AsTe in Fm-3m, +1% biaxial strain in the (111) plane; r2SCAN (remark: doubtful); electronic DOS in a window of about ±0.2 eV centered on the Fermi energy: 0.496 states/eV per atom; average Fermi velocity: 15.26 10⁵ m/s
ScBN$_2$ in Pmma; rev-vdW-DF2; calculated band gap E$_g$: 0.3 eV
H2HgSnO4 in Pmc21, +1% biaxial strain in the (001) plane; r2SCAN; a-axis lattice constant: 3.304 angstrom; b-axis length: 4.964 angstrom; c: 10.92 angstrom; calculated density: 7.141 g/cc; average nearest-neighbor distance ⟨d$_{NN}$⟩: 1.444 angstrom; shortest Hg nearest-neighbour distance: 2.277 angstrom
Hf$_2$SnSiO$_8$ in I$\bar{4}$m2, biaxially strained by +3% in the (001) plane, cell otherwise fixed; LDA; average nearest-neighbor distance ⟨d$_{NN}$⟩: 1.855 angstrom; shortest Hf nearest-neighbour distance: 2.097 angstrom; maximum distance from Hf to its first-shell neighbors: 2.237 angstrom
Hf$_2$SSe$_2$Te in P3m1, pressure: 0.5 GPa; rev-vdW-DF2; electronic DOS in a window of about ±0.2 eV centered on the Fermi energy: 0.166 states/eV per atom
Na$_4$GeO$_3$ in Cc; PBEsol0; calculated band gap E$_g$: 3.5 eV
GeSi$_3$C$_3$Sn in P3m1, uniaxially strained by +1.6% along [11$\bar{2}$0]; PBE; mean transverse strain ε$_{trans}$: -0.313 %
polar orthorhombic HfO$_2$ in Pca2$_1$, biaxially strained by +2% in the (001) plane, cell otherwise fixed; SevenNet-0 (machine-learned potential); strain energy E$_s$: 12.30 meV atom⁻¹; mean in-plane stress σ$_∥$ (positive = tensile): 7.619 GPa
HfSiO4 in Cmmm; HSE03; calculated band gap E$_g$: 3.2 eV; vs experiment: HfSiO4 (amorphous): band gap = 6.0 eV
SnGeO2 in Cmc21, at 1 GPa; rev-vdW-DF2; calculated band gap E$_g$: 1.4 eV
HfZr3O8 in P-4m2, -2.4% biaxial strain in the (001) plane, other dimensions held; PBE; electron band mass: 0.93 mₑ
Li$_2$CuW$_2$O$_8$ in P$\bar{1}$, uniaxially strained by +3% along [100]; r2SCAN; highest spin magnetic moment among all atomic sites: 0.663 Bohr magnetons; vs experiment: Li2CuW2O8 (P-1): ordered moment = 0.65 μB (for Cu, at 1.5 K, by neutron diffraction, on a polycrystal)
AlCdInO4 in R3m, at 7.5 GPa; r2SCAN+rVV10; mean atomic volume: 12 Å3/atom
Mg$_2$TlGaI$_8$ in Cmmm; PBEsol; mean atomic volume: 37 Å3/atom
Ti$_3$N$_2$O$_3$ in Cmc2$_1$, (001) biaxial strain, ε = +2.4%; PET-OMat-S (machine-learned potential); strain energy E$_s$: 14.67 meV atom⁻¹; mean in-plane stress σ$_∥$ (positive = tensile): 8.021 GPa
HfSiC$_2$ in P3m1; SevenNet-0 (machine-learned potential); K$_0$: 202 GPa
Cd3Zn2S3Se2 in Cm, +0.75% uniaxial strain along [001]; r2SCAN; a-axis lattice constant: 13.44 angstrom; b-axis length: 4.064 angstrom; c: 10.14 angstrom; calculated density: 4.951 g/cc; average nearest-neighbor distance ⟨d$_{NN}$⟩: 2.448 angstrom; shortest Se nearest-neighbour distance: 2.465 angstrom
CsNiP$_3$O$_9$ in R3; revTPSS (remark: doubtful: it includes the strain energy of another functional's geometry); enthalpy of formation: -2.0 eV/atom
PtP$_2$ in C2/c; MACE-MPA-0 (machine-learned potential) (remark: without LO-TO splitting); ω$_{max}$(Γ): 461 cm⁻¹
Bi2GaSbTe6, sheet; PBEsol; ionization energy: 5.1 eV
3R-WS$_2$ in R3m; optB88-vdW; G$_{VRH}$: 38.94 GPa; VRH-averaged elastic modulus E: 95.61 GPa; elastic tensor component C$_{11}$: 237.3 GPa; elastic tensor component C$_{12}$: 55.99 GPa; elastic tensor component C$_{13}$: 13.78 GPa; vs experiment: WS2 (P63/mmc): Young's modulus = 302.4 GPa (monolayer)
Sc$_2$GaAlO$_6$ in P$\bar{6}$m2, biaxially strained by -3% in the (0001) plane, cell otherwise fixed; LDA; calculated E$_g$ (direct): 3.868 eV
Al$_3$P$_2$As in P3m1, uniaxially strained by -0.75% along [0001]; GFN1-xTB (tight binding); mean atomic volume: 21 Å3/atom
GeBi$_2$Te$_4$, 2D form, uniaxially strained in-plane by +1%, normal to a shortest lattice vector, remaining dimensions unchanged; PBE (remark: doubtful); ionization energy: 4.6 eV
HfTi$_2$V$_2$N$_5$ in R$\bar{3}$m, uniaxially strained by +1.6% along [0001]; GFN1-xTB (tight binding) (remark: doubtful: it relaxed to a cell whose proportions differ from the given one's by over 8%); mean atomic volume: 9 Å3/atom
CrTi3ZrN5 in I4mm, -0.8% biaxial strain in the (001) plane; HSE06; magnetic moment: 0.2 Bohr magnetons per atom
Zr2N2S in P-3m1, +1.2% biaxial strain in the (11-20) plane; PET-OMat-S+D3(BJ) (machine-learned potential); lowest q = 0 optical phonon frequency ν$_{opt}$ (minus sign if imaginary): 153.4 cm⁻¹
cubic perovskite SrFeO3 in Pm-3m; PBE+U; magnetic moment: 0.8 Bohr magnetons per atom; vs experiment: saturation moment per atom = 0.7 μB (in a saturating field, 4 K, pulsed-field magnetization along [111])
Pd$_4$GeSi$_3$ in R3; PET-OMat-S (machine-learned potential); lowest q = 0 optical phonon frequency ν$_{opt}$ (minus sign if imaginary): 66.19 cm⁻¹
rhombohedral BiAlO$_3$ in R3c; PBE (remark: without LO-TO splitting); ω$_{max}$(Γ): 696 cm⁻¹
HfZrSiGe in Pm; PET-OMAD-S (machine-learned potential); enthalpy of formation: -0.9 eV/atom
RbKLa2Te4 in C2/m, +1.5% uniaxial strain along [001], other dimensions held; MACE-MPA-0 (machine-learned potential); strain energy E$_s$: 1.553 meV atom⁻¹; σ (uniaxial, tension positive): 0.803 GPa